{"compound": "VCuBr2F", "space_group": "P2/m", "method": "DFT (r2SCAN)", "remark": "doubtful", "calculated band gap [eV]": 0.56}
{"compound": "Ga3Al2P2As3", "space_group": "Imm2", "method": "HSE06@PBE", "calculated band gap [eV]": 2.02}
{"compound": "AlVSe2Te2", "system": "sheet", "method": "DFT (PBEsol)", "calculated band gap [eV]": 0.00}
{"compound": "BiSbSe₃", "space_group": "Pnma", "method": "HSE06@PBE", "calculated band gap [eV]": 1.29}
{"compound": "TiHfGe₂Si₂", "space_group": "C2", "method": "DFT (PBE)", "calculated band gap [eV]": 0.00}
{"compound": "PbCdO₂", "system": "free-standing 2D crystal, ε_biax = +2% in plane", "method": "rev-vdW-DF2", "calculated band gap [eV]": 1.45}
{"compound": "ordered Ge₀.₅Si₀.₅O₂", "space_group": "F-43m", "method": "hybrid DFT (HSE06)", "calculated band gap [eV]": 6.05}
{"compound": "TiZrBa₂O₆", "space_group": "Fm-3m", "method": "BLYP", "calculated band gap [eV]": 2.30, "experiment": "TiZrBa2O6 (alloy, Pm-3m): band gap 3.3 eV (diffuse reflectance)"}